Relaxed structures from a DFT study of Ti on Si's site in Si2CN4 (Aea2)

They can include metastable forms and reference structures, such as a clean host or a free molecule. Learned potentials proposed many of the starting structures, and made any amorphous part.

A periodic cell (12 C, 48 N, 23 Si and 1 Ti atoms, charge -4), relaxed in DD-RSH-CAM with forces of up to 0.10 eV/Å left:
84
Lattice="10.9346 0 0 5.4673 -6.963 -7.2743 5.4673 6.963 -7.2743" pbc="T T T"
C 21.602 -0.127 -14.299
C 16.429 0.003 -14.344
N 13.359 1.196 -12.059
C 13.679 0.054 -11.986
N 14.018 -1.088 -11.876
N 19.392 -1.148 -11.94
C 19.194 0.03 -11.92
N 18.982 1.204 -11.846
Si 7.798 -4.214 -9.794
Si 14.059 4.25 -9.75
Si 13.137 -4.278 -9.724
Si 10.452 -2.842 -9.715
Si 11.448 2.833 -9.707
Si 16.856 2.797 -9.664
Si 15.954 -2.964 -9.558
N 10.77 -1.179 -9.57
Si 8.683 4.136 -9.598
N 16.296 -1.246 -9.459
C 16.412 -0.062 -9.465
C 10.949 -0.004 -9.537
N 11.124 1.173 -9.463
N 16.532 1.14 -9.438
N 17.206 -4.038 -9.239
N 8.946 -3.204 -8.965
N 15.628 3.786 -8.96
N 11.662 -3.742 -8.905
N 14.388 -3.359 -8.87
N 7.437 3.178 -8.884
N 12.933 3.187 -8.919
N 10.194 3.705 -8.878
N 13.494 -1.151 -7.39
Si 11.498 -4.129 -7.252
Ti 5.718 -4.018 -7.33
Si 8.771 -2.804 -7.293
Si 14.154 -2.73 -7.254
Si 13.11 2.841 -7.263
Si 15.886 4.095 -7.274
N 8.606 -1.107 -7.194
C 13.483 0.025 -7.208
Si 7.65 2.819 -7.215
Si 10.386 4.142 -7.237
N 15.986 -5.929 -7.057
C 8.353 0.049 -7.115
N 10.766 5.79 -7.067
N 11.148 -5.783 -7.019
N 8.142 1.218 -7.017
N 13.437 1.202 -7.018
N 5.437 5.634 -6.915
N 12.965 -3.726 -6.454
N 7.532 -3.584 -6.512
N 10.271 -3.195 -6.508
N 6.128 3.058 -6.491
N 11.614 3.216 -6.475
N 8.873 3.815 -6.481
N 14.36 3.766 -6.542
N 15.52 -2.751 -6.299
Si 7.603 -4.078 -4.914
Si 14.27 4.149 -4.885
Si 13.169 -4.094 -4.793
Si 10.385 -2.854 -4.824
Si 6.053 2.695 -4.776
Si 11.489 2.833 -4.787
Si 8.769 4.202 -4.792
Si 4.93 -2.545 -4.665
N 10.726 -1.193 -4.602
C 10.944 -0.016 -4.631
N 11.178 1.153 -4.645
N 5.845 1.127 -4.387
N 13.067 3.181 -4.179
N 6.112 -3.771 -4.094
N 11.628 -3.784 -4.058
N 8.909 -3.287 -4.087
N 5.445 -1.113 -4.079
N 7.519 3.326 -4.065
N 4.803 3.73 -4.099
N 3.392 -3.129 -3.973
N 10.255 3.767 -4.049
C 6.127 -0.028 -3.866
C 7.413 -0.075 -2.852
N 7.92 -1.237 -2.563
N 2.906 1.147 -2.371
N 7.862 1.054 -2.388
C 2.891 -0.029 -2.211
N 2.869 -1.207 -1.99

A periodic cell (12 C, 48 N, 23 Si and 1 Ti atoms, charge -4, net moment 2 μB), relaxed in DD-RSH-CAM with forces of up to 0.17 eV/Å left:
84
Lattice="10.9346 0 0 5.4673 -6.963 -7.2743 5.4673 6.963 -7.2743" pbc="T T T"
C 16.414 0.021 -14.362
C 10.671 -0.309 -14.111
N 19.402 -1.153 -11.966
N 13.964 -1.114 -11.936
C 13.691 0.048 -11.915
C 19.196 0.025 -11.928
N 13.438 1.205 -11.844
N 18.964 1.195 -11.831
Si 13.162 -4.245 -9.73
Si 7.69 -4.112 -9.733
Si 10.453 -2.849 -9.73
Si 15.876 -2.849 -9.702
Si 11.457 2.837 -9.743
Si 16.881 2.852 -9.696
Si 14.09 4.275 -9.736
N 10.754 -1.175 -9.6
C 10.935 0.001 -9.562
Si 8.705 4.161 -9.642
N 16.107 -1.147 -9.502
C 16.332 0.02 -9.516
N 11.105 1.18 -9.485
N 16.549 1.199 -9.5
N 17.141 -3.738 -9.139
N 8.961 -3.215 -8.96
N 11.686 -3.719 -8.919
N 14.404 -3.286 -8.898
N 7.458 3.198 -8.915
N 12.947 3.191 -8.947
N 10.212 3.731 -8.915
N 15.652 3.799 -8.946
N 13.431 -1.165 -7.358
Si 11.534 -4.116 -7.266
Si 8.783 -2.869 -7.274
Si 14.179 -2.712 -7.256
Si 7.672 2.768 -7.262
Si 13.106 2.835 -7.291
Si 10.381 4.159 -7.273
Ti 5.726 -4.287 -7.183
C 13.434 0.013 -7.208
Si 15.912 4.001 -7.244
N 8.508 -1.183 -7.141
C 8.344 -0.01 -7.136
N 8.221 1.18 -7.112
N 10.726 5.811 -7.072
N 11.152 -5.769 -7.049
N 13.398 1.195 -7.039
N 15.861 -6.139 -6.819
N 5.561 5.478 -6.79
N 7.652 -3.768 -6.492
N 13.016 -3.755 -6.479
N 10.328 -3.157 -6.522
N 6.147 2.928 -6.512
N 11.616 3.24 -6.51
N 14.365 3.723 -6.538
N 8.869 3.791 -6.528
N 15.576 -2.676 -6.369
Si 7.67 -4.092 -4.875
Si 14.268 4.134 -4.883
Si 8.731 4.196 -4.859
Si 13.2 -4.094 -4.81
Si 10.417 -2.812 -4.842
Si 6.059 2.652 -4.778
Si 11.486 2.861 -4.832
Si 4.98 -2.529 -4.726
N 10.76 -1.151 -4.622
C 10.944 0.027 -4.644
N 11.14 1.204 -4.646
N 5.849 1.102 -4.339
N 13.032 3.205 -4.153
N 6.136 -3.784 -4.136
N 11.661 -3.736 -4.08
N 8.949 -3.232 -4.079
N 7.524 3.307 -4.088
N 4.806 3.703 -4.112
N 10.243 3.815 -4.132
N 3.437 -3.125 -4.014
N 5.538 -1.155 -4.033
C 6.171 -0.044 -3.824
C 7.465 -0.051 -2.813
N 7.987 -1.199 -2.5
N 7.903 1.093 -2.376
C 2.741 0.009 -2.19
N 2.586 1.186 -2.248
N 2.877 -1.175 -2.074

A periodic cell (12 C, 48 N and 24 Si atoms), relaxed in DD-RSH-CAM with forces of up to 0.13 eV/Å left:
84
Lattice="10.9346 0 0 5.4673 -6.963 -7.2743 5.4673 6.963 -7.2743" pbc="T T T"
C 10.928 0.003 -14.339
C 16.396 0.005 -14.325
N 13.856 -1.172 -11.883
N 19.319 -1.17 -11.883
C 13.658 0.003 -11.903
C 19.135 0.007 -11.91
N 13.46 1.178 -11.882
N 18.951 1.184 -11.897
Si 7.669 -4.134 -9.678
Si 13.124 -4.148 -9.678
Si 10.398 -2.807 -9.678
Si 15.859 -2.82 -9.676
Si 11.45 2.828 -9.675
Si 16.932 2.816 -9.674
Si 14.193 4.143 -9.675
Si 8.722 4.161 -9.676
N 10.748 -1.167 -9.469
N 16.16 -1.17 -9.473
C 10.926 0.011 -9.481
C 16.399 -0.002 -9.48
N 11.103 1.19 -9.453
N 16.639 1.167 -9.447
N 11.624 -3.752 -8.918
N 17.099 -3.751 -8.918
N 8.894 -3.186 -8.917
N 14.36 -3.217 -8.916
N 7.496 3.216 -8.917
N 12.955 3.208 -8.919
N 15.693 3.749 -8.918
N 10.225 3.777 -8.918
Si 5.991 -4.142 -7.252
Si 11.454 -4.14 -7.251
Si 14.191 -2.819 -7.253
Si 7.666 2.826 -7.252
Si 13.129 2.817 -7.252
Si 15.863 4.147 -7.254
Si 8.723 -2.808 -7.248
Si 10.4 4.152 -7.248
C 8.197 0.009 -7.051
C 13.662 -0.001 -7.062
N 16.191 5.793 -7.057
N 5.666 -5.785 -7.032
N 11.112 -5.781 -7.035
N 8.384 -1.168 -7.024
N 13.858 -1.177 -7.044
N 8.009 1.186 -7.036
N 13.467 1.175 -7.041
N 10.747 5.79 -7.025
N 7.493 -3.754 -6.492
N 12.957 -3.752 -6.493
N 10.226 -3.197 -6.492
N 15.694 -3.202 -6.493
N 6.163 3.214 -6.495
N 11.627 3.201 -6.491
N 8.895 3.768 -6.492
N 14.361 3.76 -6.494
Si 7.661 -4.142 -4.826
Si 13.132 -4.139 -4.828
Si 4.929 -2.811 -4.828
Si 10.396 -2.814 -4.824
Si 5.988 2.825 -4.83
Si 11.461 2.818 -4.825
Si 8.723 4.149 -4.824
Si 14.191 4.152 -4.829
N 5.266 -1.169 -4.619
N 10.733 -1.172 -4.611
C 5.457 0.008 -4.637
C 10.935 0.002 -4.625
N 5.647 1.184 -4.616
N 11.139 1.176 -4.596
N 6.158 -3.753 -4.067
N 11.627 -3.76 -4.068
N 3.426 -3.194 -4.068
N 8.895 -3.205 -4.067
N 7.49 3.207 -4.069
N 12.96 3.211 -4.072
N 4.758 3.766 -4.069
N 10.224 3.754 -4.067
N 2.909 -1.162 -2.182
N 8.407 -1.175 -2.178
C 2.732 0.017 -2.205
C 8.191 -0.003 -2.208
N 2.553 1.195 -2.185
N 7.974 1.168 -2.198

A periodic cell (12 C, 48 N, 23 Si and 1 Ti atoms, charge -4, net moment 2 μB), relaxed in HSE06 with forces of up to 0.18 eV/Å left:
84
Lattice="10.9346 0 0 5.4673 -6.963 -7.2743 5.4673 6.963 -7.2743" pbc="T T T"
C 16.405 -0.021 -14.314
C 10.849 -0.038 -14.187
N 13.67 -1.149 -12.092
C 13.565 0.041 -11.987
N 19.378 -1.18 -11.872
C 19.153 -0.005 -11.86
N 13.446 1.227 -11.847
N 18.916 1.17 -11.789
N 15.712 -2.959 -11.324
Si 7.76 -4.353 -9.72
Si 13.186 -4.102 -9.666
Si 10.425 -2.842 -9.693
N 15.332 -0.719 -9.725
Si 11.518 2.834 -9.68
Si 16.959 2.875 -9.67
Si 14.228 4.149 -9.675
Si 15.856 -2.431 -9.609
C 15.956 0.286 -9.558
Si 8.783 4.119 -9.644
N 10.828 -1.196 -9.488
C 11.006 -0.011 -9.497
N 11.185 1.175 -9.465
N 16.627 1.268 -9.332
N 8.923 -3.198 -8.959
N 11.642 -3.804 -8.927
N 14.337 -3.145 -8.881
N 7.537 3.19 -8.916
N 13.016 3.198 -8.906
N 10.28 3.729 -8.886
N 15.753 3.846 -8.933
Ti 16.803 -4.073 -7.906
Si 8.741 -2.858 -7.283
Si 7.704 2.804 -7.251
Si 11.49 -4.161 -7.244
Si 14.16 -2.744 -7.215
Si 13.119 2.866 -7.186
Si 10.472 4.067 -7.184
Si 15.938 4.173 -7.243
N 8.553 -1.162 -7.093
C 8.303 0.003 -7.084
N 10.725 5.767 -7.058
N 11.149 -5.8 -6.979
N 13.474 -1.171 -7.039
C 13.536 0.03 -7.048
N 8.075 1.181 -7.029
N 13.588 1.229 -7.018
N 5.315 -5.822 -6.88
N 5.513 5.698 -6.891
N 12.993 -3.814 -6.481
N 7.54 -3.691 -6.514
N 10.289 -3.189 -6.511
N 15.644 -2.897 -6.474
N 6.186 3.119 -6.514
N 8.918 3.749 -6.498
N 14.414 3.813 -6.533
N 11.675 3.211 -6.411
Si 7.636 -4.087 -4.911
N 10.835 1.199 -4.864
Si 14.262 4.131 -4.859
Si 13.152 -4.148 -4.812
Si 4.924 -2.773 -4.841
Si 10.403 -2.81 -4.838
Si 6.066 2.82 -4.831
Si 8.762 4.21 -4.846
C 10.803 0.015 -4.707
N 10.763 -1.185 -4.556
N 5.776 1.174 -4.574
C 5.496 0.011 -4.48
N 5.228 -1.148 -4.328
Si 11.438 2.728 -4.252
N 11.64 -3.755 -4.075
N 6.165 -3.716 -4.066
N 8.903 -3.195 -4.068
N 13.137 3.132 -4.128
N 7.562 3.218 -4.07
N 4.85 3.78 -4.101
N 3.437 -3.217 -4.038
N 11.55 2.225 -2.522
N 3.234 1.136 -2.333
N 8.372 -1.174 -2.159
C 3.077 -0.046 -2.231
C 8.222 0.017 -2.192
N 8.045 1.201 -2.185
N 2.929 -1.234 -2.08
